{"formula": "NaCl-type GaN", "xc": "HSEsol", "calculated minimum direct band gap [eV]": 4.085, "measured": "GaN (wurtzite, P63mc): band gap 3.4 eV (at Γ)"}
{"formula": "InGaAlSb3", "sg": "Imm2", "case": "-1% uniaxial strain along [001]", "xc": "HSE06@PBE", "calculated minimum direct band gap [eV]": 0.853}
{"formula": "In3ScO6", "sg": "R3", "case": "+3% shear strain between [1-100] and [11-20]", "xc": "SCAN", "calculated minimum direct band gap [eV]": 2.588}
{"formula": "MgZnSi2O6", "sg": "R3", "case": "-1.2% uniaxial strain along [11-20]", "xc": "DFT-r2SCAN", "calculated minimum direct band gap [eV]": 5.642}
{"formula": "Pt2SSe3", "case": "sheet, +1.2% biaxial strain in its plane", "xc": "DFT-r2SCAN", "calculated minimum direct band gap [eV]": 1.587}
{"formula": "YAlN2", "sg": "P3m1", "xc": "GW (G0W0 from PBE)", "calculated minimum direct band gap [eV]": 3.258}
{"formula": "wurtzite BP", "case": "+0.5% biaxial strain in the (0001) plane", "xc": "PBE0", "calculated minimum direct band gap [eV]": 4.353, "measured": "BP (F-43m): smallest direct gap 4.25 eV (film, photo- and electroreflectance)"}
{"formula": "Al4NPAs2", "sg": "R3m", "xc": "DFT-r2SCAN", "remark": "doubtful: the gap is so narrow that the bands may be crossed or inverted", "calculated minimum direct band gap [eV]": 0.106}
{"formula": "ordered CdS0.8Se0.2", "sg": "I4/mmm", "xc": "rSCAN", "calculated minimum direct band gap [eV]": 1.374}
{"formula": "Bi2Te2Se", "case": "sheet", "xc": "DFT-PBEsol", "calculated minimum direct band gap [eV]": 1.174}
{"formula": "Ag2CaNI", "sg": "P4/mmm", "xc": "DFT-HSE06", "calculated minimum direct band gap [eV]": 2.062}
{"formula": "GaAlAsSb", "sg": "R3m", "case": "+2% biaxial strain in the (10-10) plane", "xc": "r2SCAN+D3(BJ)", "calculated minimum direct band gap [eV]": 0.685}
{"formula": "LaNbO4", "sg": "Cmmm", "xc": "HSE06@PBE", "calculated minimum direct band gap [eV]": 4.454, "measured": "LaNbO4 (C2/c): optical gap 4.35 eV (from a fit that allows for excitons, at an unstated temperature, by diffuse reflectance, on a powder)"}
{"formula": "NaLiSiH6", "sg": "F-43m", "case": "+0.5% uniaxial strain along [111]", "xc": "DFT-PBE", "calculated minimum direct band gap [eV]": 1.903}
{"formula": "rock-salt MgO", "xc": "DFT-HSE06", "calculated minimum direct band gap [eV]": 6.417, "measured": "band gap 7.77 eV (rocksalt, 300 K)"}
{"formula": "Pb2Se2VO8Cl", "sg": "P21", "xc": "DFT-HSE06", "calculated minimum direct band gap [eV]": 2.552}
{"formula": "Bi2ScSbSe2Te4", "case": "sheet", "xc": "DFT-HSE06", "calculated minimum direct band gap [eV]": 1.691}
{"formula": "antifluorite Rb2Se", "sg": "Fm-3m", "case": "+1.6% biaxial strain in the (110) plane", "xc": "DFT-PBEsol", "calculated minimum direct band gap [eV]": 1.916}
{"formula": "SiGeP2O", "sg": "P21", "case": "+1.5% biaxial strain in the (010) plane", "xc": "HSE06@PBE", "calculated minimum direct band gap [eV]": 2.335}
{"formula": "ordered CdSe0.25Te0.75", "sg": "I-42m", "xc": "HSE06@PBE", "calculated minimum direct band gap [eV]": 1.267}
{"formula": "GeSb2Se2Te2", "case": "sheet, +0.75% uniaxial strain along a shortest lattice vector", "xc": "HSE06@PBE", "calculated minimum direct band gap [eV]": 1.004}
{"formula": "KLaHf2O6", "sg": "I-42m", "case": "+3% uniaxial strain along [001], other dimensions held", "xc": "HSE06@PBE", "calculated minimum direct band gap [eV]": 6.029}
{"formula": "marcasite-type OsP2", "sg": "Pnnm", "case": "+1% uniaxial strain along [100]", "xc": "DFT-HSE06", "calculated minimum direct band gap [eV]": 1.853}
{"formula": "BaCaHf2O6", "sg": "I4mm", "xc": "DFT (LDA)", "calculated minimum direct band gap [eV]": 3.646}
{"formula": "InAlSb2", "sg": "P3m1", "case": "+1.5% uniaxial strain along [11-20], other dimensions held", "xc": "DFT (LDA)", "remark": "doubtful: the gap is so narrow that the bands may be crossed or inverted", "calculated minimum direct band gap [eV]": 0.073}
{"formula": "ordered Si0.5Ge0.5", "sg": "P3m1", "case": "+2.4% biaxial strain in the (0001) plane", "xc": "B3PW91", "calculated minimum direct band gap [eV]": 1.353}
{"formula": "MgZn2O3", "sg": "Cmc21", "case": "Cmc21 order with 33% unlike pairs", "xc": "HSE06@PBE", "calculated minimum direct band gap [eV]": 3.204, "measured": "MgZn2O3 (alloy, P63mc): band gap 3.99 eV (film, optical transmission)"}
{"formula": "In2GaAlP4", "sg": "Cm", "case": "-1% biaxial strain in the (001) plane", "xc": "DFT-PBEsol", "calculated minimum direct band gap [eV]": 1.194}
{"formula": "SnO2", "sg": "P63/mmc", "xc": "AM05", "calculated minimum direct band gap [eV]": 1.633, "measured": "SnO2 (P42/mnm): band gap 3.5 eV (approximate)"}
{"formula": "KAu3S2", "sg": "C2/m", "case": "+0.75% uniaxial strain along [001]", "xc": "PBE0@PBE", "calculated minimum direct band gap [eV]": 2.878}
{"formula": "HgZnS2", "sg": "P3m1", "case": "on the lattice of HgZnSe2", "xc": "PBE0", "calculated minimum direct band gap [eV]": 1.805}
{"formula": "SrSc2SnO6", "sg": "R32", "xc": "r2SCANh", "calculated minimum direct band gap [eV]": 2.604}